Computed values

According to PBEsol, VPd3 [P63/mmc] has a shear modulus (Hill average) of 76.34 GPa, a Young's modulus (Hill average) of 204.8 GPa, an elastic constant C11 of 343.2 GPa, an elastic constant C12 of 155.5 GPa, an elastic constant C13 of 142.0 GPa and an elastic constant C33 of 368.6 GPa. In the lab, VPd3 (I4/mmm) shows a shear modulus of 75.5 GPa (ultrasonic sound velocities at 10 MHz). At the PET-OMat-S (machine-learned potential) level, Hf3CdC [Cmcm] shows a shear modulus (Hill average) of 67.99 GPa, a Young's modulus (Hill average) of 172.7 GPa, a Poisson's ratio (Hill average) of 0.270, a longitudinal speed of sound in a polycrystal of 4.245 km/s, a transverse speed of sound in a polycrystal of 2.383 km/s and an elastic Debye temperature of 299.6 K. At the r2SCAN level, Ba2SrPbS4 [P2/m] (on the lattice of Ba2SrCaS4) shows a shear modulus (Hill average) of 29.50 GPa, a Young's modulus (Hill average) of 75.37 GPa, a Poisson's ratio (Hill average) of 0.278, a longitudinal speed of sound in a polycrystal of 4.390 km/s and a transverse speed of sound in a polycrystal of 2.435 km/s. According to PET-OMAD-S (machine-learned potential), Rb2SnBr2I2 [I4/mmm] (same cell size and shape as Rb2GeBr2I2) has a shear modulus (Hill average) of 5.58 GPa, a Young's modulus (Hill average) of 15.55 GPa, an elastic constant C11 of 63.75 GPa, an elastic constant C12 of 10.60 GPa, an elastic constant C13 of 9.43 GPa and an elastic constant C33 of 38.16 GPa. At the PBEsol level, CaCu3O4 [Cmmm] (remark: doubtful) shows a shear modulus (Hill average) of 42.16 GPa, a Young's modulus (Hill average) of 111.8 GPa, a Poisson's ratio (Hill average) of 0.326, a longitudinal speed of sound in a polycrystal of 5.626 km/s, a transverse speed of sound in a polycrystal of 2.861 km/s and an elastic Debye temperature of 418.4 K. At the SevenNet-0 (machine-learned potential) level, MoNi7 [Fm-3m] shows a shear modulus (Hill average) of 64.27 GPa, a Young's modulus (Hill average) of 175.0 GPa, an elastic constant C11 of 257.2 GPa, an elastic constant C12 of 186.9 GPa, an elastic constant C44 of 96.19 GPa and a Poisson's ratio (Hill average) of 0.361. According to MACE-MPA-0 (machine-learned potential), TaMo2 [Fd-3m] (same cell size and shape as TaV2) has a shear modulus (Hill average) of 98.15 GPa, a Young's modulus (Hill average) of 276.5 GPa, an elastic constant C11 of 591.9 GPa, an elastic constant C12 of 459.4 GPa, an elastic constant C44 of 127.7 GPa and a Poisson's ratio (Hill average) of 0.408. At the GFN1-xTB (tight binding) level, Ir6Pt [C2/m] shows a shear modulus (Hill average) of 79.99 GPa, a Young's modulus (Hill average) of 211.3 GPa, a Poisson's ratio (Hill average) of 0.321, a longitudinal speed of sound in a polycrystal of 3.854 km/s, a transverse speed of sound in a polycrystal of 1.979 km/s and an elastic Debye temperature of 263.8 K.